Simulation summary

Calculations on MoP (P-6m2) (+1.5% equibiaxial strain in (0001)) with GGA-PBEsol yield an average volume per atom of 14.4 Å^3/atom. In experiments on unstrained MoP (P-6m2), the volume is 14.35 Å³/atom (diffraction).

Calculations on Sr4Sn4As3P (Cm) with r2SCAN meta-GGA (remark: doubtful: the cell and its end members may not have kept one structure) yield an excess enthalpy over a mechanical mixture of Cmcm SrSnAs and Cmcm SrSnP of 3.949 meV atom⁻¹.

With Stillinger-Weber (force field), we obtain for Cd3Hg2S4Te (Imm2) (-3% equibiaxial strain in (100)) a strain energy of 16.84 meV atom⁻¹ and an average in-plane normal stress (+ tensile, − compressive) of -3.497 GPa.

Calculations on Ag2InGaSe4 (I-4) (cell parameters taken from Ag2InGaS4) with HSE06 hybrid DFT yield a computed minimum direct band gap of 1.464 eV. When unstrained AgGa0.5In0.5Se2 (alloy, I-42d) is measured, the band gap is 1.4 eV (optical transmission edge).

With SevenNet-0 (machine-learned potential), we obtain for Nb8Mn (I4/mmm) a K_0 of 177 GPa.

With GGA-PBEsol, we obtain for SrMg2InZn (I4mm) a lowest ω_opt(Γ) (< 0 if imaginary) of 83.90 cm^-1.

With HSE06 hybrid DFT, we obtain for Li2Ag2TiSe4 (C222) a computed minimum direct band gap of 2.302 eV and a directionally averaged hole effective mass (harmonic mean) of 0.619 m0.

Calculations on Ba2SrCaTe4 (I4/mmm) with DFT-LDA yield a directionally averaged hole effective mass (harmonic mean) of 0.343 m0, a modulus of rigidity (Hill average) of 21.77 GPa, a VRH Young's modulus of 55.05 GPa, a maximum zone-centre vibrational frequency of the computational cell of 140.7 cm^-1, an excess enthalpy over a mechanical mixture of P4/mmm BaSrTe2 and P4/mmm BaCaTe2 of -0.682 meV atom⁻¹ and a Poisson's ratio (Hill) of 0.264.

With PET-OMat-S (machine-learned potential), we obtain for Ti2Ni5Pd (C222) a modulus of rigidity (Hill average) of 76.53 GPa, a VRH Young's modulus of 202.4 GPa, a maximum zone-centre vibrational frequency of the computational cell of 268.4 cm^-1, an excess enthalpy over a mechanical mixture of I4/mmm TiPd3 and I4/mmm TiNi3 of 22.07 meV atom⁻¹, a Poisson's ratio (Hill) of 0.323 and a longitudinal sound velocity v_l (polycrystalline) of 5.925 km s⁻¹.

Calculations on RbAg3Te2 (P-3m1) (+1.6% biaxial strain in the (0001) plane) with PBEsol+D3(BJ)+SOC yield a computed minimum direct band gap of 1.786 eV.

Calculations on KNbO3 (P4mm) (-1.5% [001] uniaxial strain) with rSCAN yield an average volume per atom of 12.8 Å^3/atom. When unstrained KNbO3 (P4mm) is measured, the volume is 12.98 Å³/atom (diffraction).

With vdW-DF-C09, we obtain for RhPt3Zn4 (P4/mmm) an average volume per atom of 13.8 Å^3/atom.

With r²SCAN+SOC, we obtain for Y4Ir2AgAuC2 (I4/mmm) an electronic density of states near the Fermi level (within about 0.4 eV) of 0.319 states/eV per atom.

Calculations on MnV2O4 (Fd-3m) with PET-OMat-S (machine-learned potential) (remark: not the ground state) yield a lowest ω_opt(Γ) (< 0 if imaginary) of 164.3 cm^-1.

With DD-RSH-CAM, we obtain for Bi3AsO4F4 (P1) a computed electronic band gap of 5.67 eV.

Calculations on ordered Hf0.5Zr0.5B2 (P6/mmm) with HSE06 hybrid DFT yield a computed electronic band gap of 0.00 eV.

With r2SCAN meta-GGA, we obtain for LaAgSn (F-43m) a K_0 of 66 GPa.

Calculations on MnPd2O6 (P-31m) with r²SCAN+rVV10 (remark: doubtful) yield a unit-cell edge length c of 4.269 Å.

With r2SCAN meta-GGA, we obtain for Cs2AuInH6 (Cm) a shear sound speed (polycrystalline) of 0.991 km s⁻¹ and a θ_D from the mean sound velocity of 117.7 K.

With r²SCAN-L, we obtain for Hf2InN (R-3m) a formation energy from the elements of -1.05 eV per atom.

With PET-OMat-S+D3(BJ) (machine-learned potential), we obtain for ordered Zn0.75Hg0.25Se (Cm) a K_0 of 58 GPa.

With r2SCAN meta-GGA, we obtain for VIr2Zn (P4/mmm) (pressure: 4 GPa) a lattice parameter a of 2.814 Å, a unit-cell edge length c of 6.801 Å, a ρ_calc of 15.44 g/cm³, an average distance from each atom to its closest neighbor of 2.601 Å, a shortest Zn–X distance (X in the first shell) of 2.650 Å and a longest Zn bond length in the first coordination shell of 2.814 Å.

With MACE-MPA-0 (machine-learned potential), we obtain for Ca3Al4Ga2 (P-62m) a lowest ω_opt(Γ) (< 0 if imaginary) of 113.2 cm^-1.

With r²SCAN+D3(BJ), we obtain for FeS (P4/nmm) (+2% [100] uniaxial strain, lateral dimensions fixed) an average distance from each atom to its closest neighbor of 2.145 Å, a shortest Fe–X distance (X in the first shell) of 2.145 Å and a longest Fe bond length in the first coordination shell of 2.156 Å.